DFT results

When La₂Pd₂Tl in No. 127 (under 4.5 GPa) is calculated with HSE06 hybrid DFT, the computed electronic band gap is 0.00 eV.

When BaSrIn4O8 in Pm (at 4 GPa) is calculated with r2SCAN meta-GGA, the computed electronic band gap is 2.76 eV.

We ran HSE06 hybrid DFT on MnPt2Al in Cmmm (+3% biaxial strain in the (010) plane, other dimensions held) (remark: not the ground state) and found that its computed electronic band gap is 0.00 eV.

Experimentally, Ga2Te5 (I4/m) has a smallest direct gap of 1.36 eV (film, optical absorption corrected for scattering). When digallium pentatelluride in No. 87 is calculated with DSH, the computed electronic band gap is 1.69 eV.

We ran DFT (PBEsol) on MnFe₂MgN in No. 123 (ε_biax = +2% in the (001) plane) and found that its computed electronic band gap is 0.00 eV.

When Sn₂GeS₆ in No. 148 is calculated with PBE0, the computed electronic band gap is 2.83 eV.

When Ru2V2CN3 in Cmmm (on the lattice of Ti2V2CN3) is calculated with DFT (PBEsol), the computed electronic band gap is 0.00 eV.

When Ca₂CuF₈ in No. 12 (ε_biax = +3% in the (010) plane) is calculated with LC-ωPBE, the computed electronic band gap is 6.43 eV.

When SnSb4Te7 in P-3m1 is calculated with rev-vdW-DF2 (remark: doubtful: the gap is so narrow that the bands may be crossed or inverted), the computed electronic band gap is 0.02 eV.

We ran PBEsol+DMFT on LiZrCoSi in No. 216 (same cell size and shape as LiZrIrSi) and found that its computed electronic band gap is 0.90 eV.

When Mg₂N in No. 166 is calculated with rev-vdW-DF2, the computed electronic band gap is 0.00 eV.

We ran r2SCAN meta-GGA on NiFe in No. 131 (relaxed from P42/mmc) and found that its computed electronic band gap is 0.00 eV.